First-principles data

- (100)-oriented cubic HfRh3B surface in Pm-3m: r²SCAN+rVV10 surface energy 2.60 J/m2
- 1T-VS2: PBE density 3.20 g/cm³, energy above competing phases 15 meV/atom, cohesive energy 4.71 eV/atom, states at Fermi level 0.49 per eV per atom
- monoclinic CsKWO4 in C2/m: HSE06 calculated least direct gap 6.32 eV
- rhombohedral BiI3: HSE06 calculated band gap 3.08 eV; vs expt.: optical gap = 1.81 eV (298 K, absorption edge, 200 um thick, optical transmission)
- hexagonal ScNi5 in P6/mmm, H_i: r²SCAN binding energy of one added H atom -0.11 eV, volume that one added H atom takes up 2.8 Å³, change of the cell's net moment with one H atom added -0.43 μB
- surface with F-Si-S-Si-OH dimer units: PBE strain and crowding energy 0.31 eV per dimer, ionisation energy 5.49 eV
- BaPdSi3 in I4mm, (110) surface: PBE surface energy 0.68 J/m2
- trigonal Ag3Cd2 in P-3m1, face: (0 0 1): PET-OMat, on slabs that it relaxed and DFT didn't mean surface energy of the equilibrium shape, from slabs that a learned potential alone relaxed 0.47 J/m², share of the equilibrium shape on its main form of face, from slabs that a learned potential alone relaxed 45 %, flatness of the equilibrium shape, from slabs that a learned potential alone relaxed 1.27, elongation of the equilibrium shape, from slabs that a learned potential alone relaxed 1, sphericity of the equilibrium shape, from slabs that a learned potential alone relaxed 0.89, share of the equilibrium shape on {001}, from slabs that a learned potential alone relaxed 33 %
- CaScPd2 in Fm-3m: r²SCAN+rVV10 volume 19.1 Å³/atom
- tetragonal CsCaSb in P4/nmm: r²SCAN+rVV10 energy of formation -1.03 eV/atom
- hexagonal Li2Ir in P6/mmm: PBE net moment 0.00 μB/atom
- triclinic BeAl4B2O10 in P-1: r²SCAN net moment 0.00 μB/atom
- cubic CdSe in Fm-3m: r²SCAN volume 23.0 Å³/atom; vs expt.: CdSe (P63mc): volume = 28.05 Å³/atom (diffraction)
- (11-20)-oriented rhombohedral HgZnO2 surface in R-3m: r²SCAN+rVV10 surface energy 0.75 J/m2
- tetragonal SrYPd2 in P4/mmm: LDA net moment 0.00 μB/atom
- (023)-oriented monoclinic WMo7N12 surface in Cm: r²SCAN surface energy 2.40 J/m2
- Si: the Si(001) surface with 1 Cl, 2 F and 1 H added, structure 50e5e0: PBEsol energy from the start -1.72 eV
- rhombohedral KYO2 in R-3m: r²SCAN energy of formation -3.02 eV/atom
- cubic CsLiMoO4: DD-r²SCANH with spin-orbit coupling excess of the least direct gap over the band gap by DD-r2SCANH 0.00 eV
- (101)-oriented monoclinic K2BeO2 surface in P2_1/c: r²SCAN surface energy 0.39 J/m2
- (110)-oriented full-Heusler Ni2TiSn surface: RPBE adsorption energy of Cl by RPBE -1.86 eV, adsorption energy of OH by RPBE -1.11 eV, adsorption energy of Cl less that of OH by RPBE -0.74 eV
- orthorhombic Cd4Te3S in Pmm2: r²SCAN+rVV10 net moment 0.00 μB/atom
- tetragonal HgAl8As9 in I-4m2: r²SCAN density 4.30 g/cm³, cohesive energy 3.55 eV/atom, states at Fermi level 0.416 per eV per atom
- tetragonal Ba3Sc4Sn4 in I4/mmm: r²SCAN net moment 0.00 μB/atom